Computed values

ordered PBr0.5Cl3.5 (P21) was studied in r2SCAN, where its cell volume per atom equals 29.7 Å³ per atom.
Within r2SCAN, As6Lu4Pt7 (Im-3m) is found to have a cell volume per atom of 17.9 Å³ per atom.
Within r2SCAN, As3K6OTc (P63mc) is found to have a cell volume per atom of 29.5 Å³ per atom.
Within r2SCAN, LaFeAsN (P4/nmm) is found to have a cell volume per atom of 19.7 Å³ per atom.
Within r2SCAN+rVV10, AuCs3Pb4 (Pmmn) is found to have a cell volume per atom of 43.6 Å³ per atom.
Within r2SCAN+rVV10, BiGeTaO6 (P-1) is found to have a cell volume per atom of 11.7 Å³ per atom.
Within r2SCAN, Ca3LiO6Os (R-3c) is found to have a cell volume per atom of 12.1 Å³ per atom. Measurements on it find a volume of 12.17 Å³/atom (290 K, diffraction).
BiCaNa (F-43m) was studied in r2SCAN, where its cell volume per atom equals 34.9 Å³ per atom.